{"formula": "WGe (001)", "sg": "P2₁3", "case": "12.5 Å film", "xc": "DFT (PBEsol)", "remark": "doubtful: it includes the strain energy of another functional's geometry", "specific surface energy [J m-2]": 2.0}
{"formula": "WSSe", "sg": "P3̄m1", "case": "2D slab, 4 layers", "xc": "MS2", "theoretical direct band gap [eV]": 1.785, "observed": "WSSe (alloy, P63/mmc): optical gap = 1.77 eV (1 layer, micro-photoluminescence peak)"}
{"formula": "cubic lithium antimonide (110)", "case": "4.6 Å film", "xc": "DFT (PBE)", "electron affinity χ [eV]": 2.9, "observed": "Li3Sb (hexagonal, P63/mmc): electron affinity = 2.9 eV (n-type)"}
{"formula": "Cu₂Ni₂Co", "sg": "I4/mmm", "xc": "DFT (PBEsol)", "magnetic moment [μ_B/atom]": 0.5}
{"formula": "zinc blende SiGe", "case": "neutral lithium interstitial, 54-atom cell, Si-rich", "xc": "TPSS", "remark": "doubtful: it includes the strain energy of another functional's geometry", "E_f [eV]": 0.4}
{"formula": "bcc iron (111)", "case": "8.9 Å film", "xc": "DFT (LDA)", "density of states N(E) averaged over approximately E_F ± 0.2 eV [states/eV per atom]": 1.384, "spin polarisation near the Fermi level [%]": 16.26, "largest local spin magnetic moment μ_spin [Bohr magnetons]": 2.572}
{"formula": "Sb₄S₃Te₃", "sg": "Cm", "xc": "PBE+D3(BJ)", "lattice constant a [angstrom]": 19.34, "b-axis lattice constant [angstrom]": 4.074, "c [angstrom]": 7.045, "crystallographic density D_x [g/cm^3]": 5.825, "average nearest-neighbor distance [angstrom]": 2.835, "angle between the a and c axes of the conventional cell [deg]": 97.17}
{"formula": "GaScN₂ (010)", "sg": "Pmmn", "case": "6.7 Å film", "xc": "revTPSS", "electron affinity χ [eV]": 2.5}
{"formula": "cubic cesium silver indium chloride", "case": "neutral silver-on-cesium antisite, 30-atom cell", "xc": "DFT (PBE)", "mean outward NN displacement Δr around the defect [angstrom]": 0.008, "max. displacement of host atoms [angstrom]": 0.306}
{"formula": "potassium tetrafluoroaluminate (KAlF₄)", "sg": "I4̄m2", "case": "(100) face, 14.6 Å film", "xc": "PBE+D3(BJ)", "VBM depth below vacuum [eV]": 8.8}
{"formula": "Mo₄SSe₇", "sg": "Pm", "case": "neutral selenium-on-molybdenum antisite (site 1 of 4), 24-atom cell", "xc": "r2SCAN+rVV10", "remark": "doubtful: the moment doesn't fit the electron count, so bands are partly filled on this k-mesh", "total spin magnetic moment of the cell [Bohr magnetons]": 0.625, "largest local spin magnetic moment μ_spin [Bohr magnetons]": 0.299}
{"formula": "Mo₂W₂Ta", "sg": "C2/m", "xc": "EAM (force field)", "volume per atom [Å³/atom]": 16}
{"formula": "Ge3C", "sg": "P-4m2", "case": "P substituting for C, 1 in 8", "xc": "GFN1-xTB (tight binding)", "density of states N(E) averaged over approximately E_F ± 0.4 eV [states/eV per atom]": 0.137}
{"formula": "orthorhombic ZnGeN2", "sg": "Pna21", "case": "(100) surface, 10.8 Å film", "xc": "DFT (PBEsol)", "VBM depth below vacuum [eV]": 5.6}
{"formula": "CsCl-type AuLu (110)", "case": "20.0 Å film", "xc": "DFT (r2SCAN)", "density of states N(E) averaged over approximately E_F ± 0.2 eV [states/eV per atom]": 0.544}
{"formula": "GeSiO₄", "sg": "I4₁md", "xc": "MACE-MPA-0+D3(BJ) (machine-learned potential)", "formation enthalpy [eV/atom]": -2.4}
{"formula": "Ta₃Ge₂Si₄", "sg": "C222", "xc": "DFT (PBE)", "volume per atom [Å³/atom]": 15}
{"formula": "La₂B₃C", "sg": "Amm2", "xc": "DFT (PBEsol)", "theoretical energy gap [eV]": 0.0}
{"formula": "AlTiN₂ (112̄0)", "sg": "P3m1", "case": "7.9 Å film", "xc": "DFT (PBEsol)", "work function φ [eV]": 3.2}
{"formula": "Al₃As₂Sb (112̄0)", "sg": "P3m1", "case": "8.3 Å film", "xc": "HSE06@PBE", "electron affinity χ [eV]": 3.9}
{"formula": "CoVSi (010)", "sg": "Pnma", "case": "3.5 Å film", "xc": "DFT (LDA)", "remark": "doubtful: it includes the strain energy of another functional's geometry", "specific surface energy [J m-2]": 3.0}
{"formula": "In₂GaLi₃O₆", "sg": "C2/m", "xc": "MACE-MPA-0 (machine-learned potential)", "polycrystalline shear modulus in the Voigt-Reuss-Hill approximation [GPa]": 50.60, "isotropic Young's modulus in the Voigt–Reuss–Hill (VRH) scheme [GPa]": 128.7, "largest normal-mode wavenumber at the simulation cell's Brillouin-zone center [1/cm]": 558.0, "polycrystalline Poisson's ratio ν (Hill average)": 0.272, "polycrystalline P-wave velocity [km s⁻¹]": 5.462, "aggregate shear-wave velocity V_S [km s⁻¹]": 3.059}
{"formula": "FeSi-type cobalt monosilicide", "case": "aluminum at the silicon position, 1 in 16", "xc": "DFT (PBE)", "theoretical electronic gap between occupied and empty levels [eV]": 0.000}
{"formula": "In5PAs4", "sg": "R3m", "case": "(11-20) surface, 6.5 Å film", "xc": "DFT (PBE)", "VBM depth below vacuum [eV]": 5.0}